Simulation summary

AlCo2Zr2 in Immm, (100) surface plane, 4.0 Å film by r2SCAN => mean nearest-neighbor separation 2.403 Å, vertical distance between the film's topmost and bottommost nuclei 2.661 Å, shortest interatomic distance 2.284 Å
Sr6N2BiSb in Fm-3m by LDA => VRH shear modulus G 44.40 GPa, VRH-averaged elastic modulus E 105.1 GPa, maximum zone-centre vibrational frequency of the computational cell 407.4 1/cm, Poisson's ratio (Voigt–Reuss–Hill average) 0.184, aggregate compressional wave velocity VP 4.536 km/s, transverse sound velocity vt of the polycrystalline aggregate 2.823 km/s
Au8CuGe2 in C2/m by PET-OMat-S (machine-learned potential) => formation energy 0.0 eV/atom
In2Rh3Y3 in P6_3/mcm, tin on the indium site (Sn_In), 1 in 8 by r2SCAN => N(E) within ~0.4 eV of EF 0.609 states/eV per atom
SnGa4In3Ba2 in C222, lithium on the gallium site (Li_Ga) (site 2 of 3), 1 in 12 by r²SCAN+D3(BJ)-ATM => N(E) within ~0.4 eV of EF 0.299 states/eV per atom
IrPtTe6 in R-3, (10-10) surface, 9.4 Å film by PBEsol => work function Φ 4.7 eV
orthorhombic SiSe2 in Ibam, copper on the silicon site (Cu_Si), 1 in 12 by rVV10 => total magnetic moment per cell 1 μ_B, largest atomic spin magnetic moment 0.168 μ_B
ZnPtHf in Cmcm, (100) surface plane, 6.5 Å film by r2SCAN (remark: doubtful) => N(E) within ~0.2 eV of EF 0.640 states/eV per atom
Al2CuY in C2/m by AM05 => N(E) within ~0.4 eV of EF 0.530 states/eV per atom
CuGeP2 in I-42d by HSE06 => N(E) within ~0.2 eV of EF 0.434 states/eV per atom
tetragonal TiZn2O4, tantalum on the titanium site (Ta_Ti), 1 in 4 by mBJ => total magnetic moment per cell 1 μ_B, largest atomic spin magnetic moment 0.602 μ_B
m-ZrO2, tungsten on the zirconium site (W_Zr), 1 in 8 by PBEsol => calculated largest eigenvalue gap in the neighborhood of the Fermi level 2.659 eV, calculated ε(lowest unoccupied) − ε(highest occupied) 0.424 eV [measured: undoped ZrO2 (P21/c): band gap = 5.5 eV]
Pt2Te in P6_3/mmc, (0001) surface plane, 13.0 Å film by HISS => work function Φ 5.0 eV
rhombohedral TiBaO3 in R3m, cadmium on the titanium site (Cd_Ti), 1 in 7 by r2SCAN => total magnetic moment per cell 2 μ_B, largest atomic spin magnetic moment 0.137 μ_B
ZnHg2STe2 in I-4m2 by r2SCAN => lattice constant a 4.388 Å, lattice parameter c 18.60 Å
Cu2NiAsS4 in I-42m, Zn substituting for Cu, 1 in 8 by r2SCAN => N(E) within ~0.4 eV of EF 0.516 states/eV per atom
NaCs3Te4 in Immm by PBEsol => volume 47 A^3/atom
Bi2IrLiO6 in R3 by PBEsol => N(E) within ~0.4 eV of EF 0.469 states/eV per atom
Al4Pt2RhRu in P4mm by PBEsol => N(E) within ~0.4 eV of EF 0.288 states/eV per atom
AlCr3Mn2S8 in R-3m, neutral antisite aluminum on the manganese sublattice (Al_Mn), 28-atom cell by HSE06 => calculated largest eigenvalue gap in the neighborhood of the Fermi level 1.632 eV, calculated ε(lowest unoccupied) − ε(highest occupied) 0.000 eV, total magnetic moment per cell 4 μ_B, largest atomic spin magnetic moment 4.418 μ_B
AgRuF6 in R-3, neutral silver interstitial (Ag_i), 32-atom cell by optB88-vdW => total magnetic moment per cell 11 μ_B, largest atomic spin magnetic moment 1.867 μ_B
Al3PAs2 in C2, (100) surface plane, 11.9 Å film by HISS => calculated direct gap Eg,dir 2.050 eV
HfSn3S6Se2 in Pm by HSE06+D3(BJ) => calculated largest eigenvalue gap in the neighborhood of the Fermi level 0.502 eV, calculated ε(lowest unoccupied) − ε(highest occupied) 0.502 eV
MoCa3O6 in R-3, sulfur on the oxygen site (S_O) (site 1 of 2), 1 in 24 by r2SCAN (remark: doubtful: the cell isn't fully relaxed) => calculated largest eigenvalue gap in the neighborhood of the Fermi level 2.292 eV, calculated ε(lowest unoccupied) − ε(highest occupied) 2.292 eV